Computed values

GGA-PBEsol run on ordered Cd₀.₂Zn₀.₈Se₀.₆Te₀.₄ in Imm2, (010) surface, film 6.3 angstroms in thickness finished: ionization energy = 5.1 eV
r²SCAN run on MgNiAu₆ in P4/mmm, Ca dopant on a Mg site (Ca(Mg)), 1-in-4 replacement finished: DOS within ~0.4 eV of EF = 0.473 states/eV per atom
r²SCAN run on CuIn₃ in P2₁/m finished: formation energy from the elements = 0.0 eV atom⁻¹
r²SCAN run on ordered Cs₁.₅K₀.₅AgAs in Pm finished: formation energy from the elements = -0.5 eV atom⁻¹
EV93 run on Mg4IrRhGe2 in P-6m2, Si substituting for Ge (next to 3 Ir), 1 in 8 (remark: doubtful) finished: DOS within ~0.4 eV of EF = 0.263 states/eV per atom
rev-vdW-DF2 run on LaRu in P63/mmc, (11-20) surface, 4.9 Å film finished: calculated band gap = 0.0 eV
r2SCAN+D3(BJ) run on ScOBr in Pmmn finished: V/N = 20 Å^3/atom [experiment: volume 20.36 Å³/atom (293 K, diffraction)]
GGA-PBEsol run on Co2PtNi3Al6 in P2/m finished: magnetic moment = 0.1 Bohr magnetons per atom
BEEF-vdW run on MgAu₃Zn₄ in C2/m, (010) surface, film 7.3 angstroms in thickness (remark: doubtful: it includes the strain energy of another functional's geometry) finished: γ_surf = 1.0 J m-2
GGA-PBEsol run on Fe₃Pt₂Pd in P2/m, (001) surface, film 13.0 angstroms in thickness finished: work function Φ = 5.1 eV
mBEEF run on Ba2Mg2AsPH2 in P31m finished: V/N = 22 Å^3/atom
r²SCAN run on Ir4SnPb3 in Imm2 finished: average distance between Pb and its 6 nearest neighbours = 2.779 Å
r2SCAN+D4 run on InAl2Ga2Sb5 in Imm2 finished: electron effective mass m* = 0.05 mₑ
r²SCAN run on Zn₂Si₃O₈ in C2/m, N dopant on an O site (N(O)) (site 1 of 4), 1-in-24 replacement finished: total magnetization of the cell = 1 μ_B, maximum site-projected spin moment = 0.683 μ_B
PET-MAD-S 1.6 (machine-learned potential) run on ordered Ge₀.₄Si₀.₆ in C2/c, (110) surface, 9.4-Å-thick slab passivated with hydrogen finished: surface energy γ relative to the bulk crystal and gas-phase H₂ = 0.411 J m-2
r²SCAN run on IrPTe in P2₁3, (001) surface, film 15.1 angstroms in thickness finished: γ_surf = 1.2 J m-2
r²SCAN run on TaCo₂Cu in P4/mmm, neutral missing Co atom (v(Co)), periodic cell with 32 atoms finished: DOS within ~0.4 eV of EF = 0.425 states/eV per atom
HSE12+SOC run on CsHgBiF₆ in P312, (112̄0) surface, film 12.5 angstroms in thickness finished: ionization energy = 7.8 eV
r²SCAN run on Y₄IrTe₃ in Cmmm, Lu dopant on an Y site (Lu(Y)) (next to 2 Ir and 4 Te), 1-in-16 replacement finished: unit cell dimension a = 8.847 Å, lattice constant b = 12.28 Å, c-axis lattice parameter = 4.213 Å, ⟨d⟩ from the doped site to its 6 NNs = 3.053 Å, volumetric strain based on volume per atom = -0.321 %
HSE run on Ba2ThS6 in P42/nmc finished: unit cell dimension a = 5.508 Å, c-axis lattice parameter = 16.14 Å, mass density = 4.742 g/cm³, mean nearest-neighbour (NN) spacing = 2.582 Å, shortest interatomic distance = 2.080 Å [experiment: a = 5.481, c = 15.986 Å (100 K, diffraction)]
PET-MAD-S 1.6+D3(BJ) (machine-learned potential) run on LaPtI in P-3m1 (remark: doubtful: it relaxed to a cell whose proportions differ from the given one's by over 8%; without LO-TO splitting) finished: highest-frequency Γ mode without LO–TO splitting = 159 cm-1
GGA-PBEsol run on La4Ge2As in I-42d, Si substituting for Ge, 1 in 8 finished: substitution energy = 0.4 eV
HSE run on Ta₂NbIn₂Se₆ in R32 (remark: doubtful: it includes the strain energy of another functional's geometry) finished: formation energy from the elements = -0.8 eV atom⁻¹
GGA-PBEsol run on PdAgF₄, slab model of the (100) surface, film thickness ca. 11 Å, Miller indices {110} in the underlying tetragonal lattice, Br substitution at the outermost F positions finished: mean nearest-neighbour (NN) spacing = 2.105 Å, thickness t measured between outermost atomic centres = 10.90 Å, distance from a substituted site to the nearest host atom in the film = 2.430 Å